Calculations on NaYCu2O4 (space group P4/mmm) with HSE06 hybrid DFT yield a calculated E_g (direct) of 3.19 eV and a density ρ of 5.37 g/cm^3.
With HSE06 hybrid DFT, we obtain for barium carbodiimide (BaCN2) (space group R-3m) a calculated E_g (direct) of 5.07 eV.
Calculations on lithium orthothiophosphate (Li3PS4) (space group R3m) with r2SCAN meta-GGA yield an E_form of -1.0 eV/atom.
Calculations on TeSeO4 (space group Cc) with HSE06 hybrid DFT yield a calculated E_g of 4.7 eV.
With r2SCAN meta-GGA, we obtain for Ga2GeS (space group I-42d) (remark: without LO-TO splitting) an ω_max(Γ) of 299 cm-1.
With an optimally tuned hybrid (PBE-based), we obtain for TlBiMo2O8 (space group Pccm) a tuned amount of Fock exchange in the short range of 19.9 % and a spread of the Wannier function used for tuning of 1.20 Å².
With r²SCAN, from the optical spectrum, we obtain for Sc3TaC2 (space group R-3m) a conduction-electron plasma energy of 3.19 eV.
With r2SCAN meta-GGA, we obtain for MgVN2 (space group R-3m) an E_form of -1.2 eV/atom.
Calculations on ordered Cs1.5K0.5TeO3 (space group P-3m1) with r²SCAN+rVV10 yield a net magnetization of 0.0 Bohr magnetons per atom.
Calculations on MgPd2Al (space group Fm-3m) (wavelength: 850, thickness: 10) with r2SCAN meta-GGA yield a plasma energy (minimum over polarisation directions) of 8.26 eV, a plasma frequency anisotropy ω_p,mid/ω_p,max along the principal axes of 1, a power reflection coefficient at 850 nm of 95 %, a quasi-static Q_LSPR (−ε_1/ε_2) at 850 nm of 7.79, a CIE L* of 83 and a CIELAB a* of 4.
Calculations on AgCrSe2 (space group R3m) with r2SCAN meta-GGA yield a calculated E_g of 0.8 eV. Experiment gives it a band gap of 0.5 eV (ordered layered phase, single crystal, optical conductivity from reflectivity).
With GGA-PBEsol, we obtain for YAl2Ge2 (space group P-3m1) an electron-phonon resistivity at 300 K along the direction of highest conductivity of 11.72 μΩ-cm, an electrical resistivity anisotropy ratio (max/min) of 8.09, a Ziman resistivity ρ_e-ph at T = 77 K of 2.64 μΩ-cm, a phonon-limited temperature coefficient of resistivity α (300 K) of 0.37 % per K, a Drude transport lifetime τ_tr at T = 300 K of 13.2 fs and a Drude plasma frequency ω_p from PBEsol of 4.74 eV.
With LDA against the same mixture, we obtain for NaPd3H (space group Pm-3m) (compare: mixture) a ΔE_LDA vs. competing-phase mixture of 38 meV atom⁻¹.
With r2SCAN meta-GGA, we obtain for Ca2H2(CN2) (space group P-3m1) an electronic dielectric constant of 3.38.
With r²SCAN+rVV10, we obtain for ordered Sr0.5Ca0.5Ga3 (space group Imm2) a net magnetization of 0.0 Bohr magnetons per atom.
Calculations on BaHg2As2 (space group I4/mmm) with r2SCAN meta-GGA yield an E_form of -0.5 eV/atom.
With a calculation of effective masses (r²SCAN on HSE06's structure, without spin-orbit coupling), we obtain for indium(II) telluride (InTe) (space group P6_3/mmc) a smallest principal effective mass of holes of 0.158 m0, a largest principal effective mass of holes of 1.519 m0, a VB1–VB2 splitting at the VBM of 0.89 eV and an average effective mass of the heavier carrier of 0.39 m0. Measurements on InTe (tetragonal, I4/mcm) find a hole mass of 0.26 m_e.
Calculations on Pt2Zn (space group I4/mmm) with PET-MAD, in a cluster expansion on structures that the potential relaxed and DFT didn't yield an ordering energy ΔE_ord (CE trained on ML potential energies) of 26 meV atom⁻¹.
With rev-vdW-DF2, we obtain for Sr2Cu3O5 (space group Immm) a density ρ of 5.23 g/cm^3, a signed distance to the hull of all other phases (positive above) of 59 meV atom⁻¹ and a DOS at the Fermi level of 0.32 per eV per atom.
With r²SCAN+rVV10, we obtain for Sr4Bi2O (space group I4mm) a density ρ of 5.96 g/cm^3, a signed distance to the hull of all other phases (positive above) of -73 meV atom⁻¹ and a cohesive energy per atom of 3.98 eV/atom.
Calculations on Lu2Pd2Sn (space group P4/mbm) with r2SCAN meta-GGA yield a net magnetization of 0.0 Bohr magnetons per atom.
Calculations on Ca5Pt3 (space group I4/mcm) with r2SCAN meta-GGA yield a Fermi velocity of 4.75 10⁵ m/s.
With HSE06 hybrid DFT, we obtain for KBi(CO3)2 (space group C2/c) an E_form of -1.5 eV/atom.
Calculations on Sr2VN3 (space group C2/c) with r2SCAN meta-GGA yield an E_form of -1.4 eV/atom.
Calculations on Cs2PbSe2 (space group Ibam) with HSE06 hybrid DFT yield a calculated E_g (direct) of 2.22 eV.
Calculations on Y8Ru4N3 (space group P4mm) with r²SCAN+rVV10 yield a transport spin polarization (negative if minority spins dominate) of -19 %, an RMS Fermi velocity v_F,rms of 3.27 10⁵ m/s, a smallest unscreened plasma frequency for any polarisation direction of 0.68 eV, a bulk resistivity times mean free path, ρ_0λ of 26.9 10⁻¹⁶ Ω m², a ρλ along the best axis of 18.6 10⁻¹⁶ Ω m² and a ρλ along the worst axis of 256.1 10⁻¹⁶ Ω m².
With r2SCAN meta-GGA, we obtain for Al2GeI8 (space group C2/m) a largest principal effective mass of holes of 2.48 m0, a hole density-of-states effective mass of 3.31 m0, a VB1–VB2 splitting at the VBM of 0.44 eV and a smallest energy separation to the next band among states near the valence band maximum of 0.11 eV.
With HSE06 hybrid DFT, we obtain for Na3AgSe2 (space group P-4m2) a calculated E_g of 1.9 eV.
With r²SCAN+rVV10, we obtain for CsAs4O6Br (space group P6/mmm) a mean atomic volume of 19 A^3/atom.
With r2SCAN meta-GGA, we obtain for calcium zirconium oxide (CaZrO3) (space group R3c) a calculated E_g of 5.0 eV.
Calculations on LiCu3Zn2 (space group P-3m1) with r2SCAN meta-GGA yield a mean atomic volume of 12 A^3/atom.
Calculations on KSrGaH6 (space group F-43m) with r²SCAN+rVV10 yield an E_form of -0.1 eV/atom.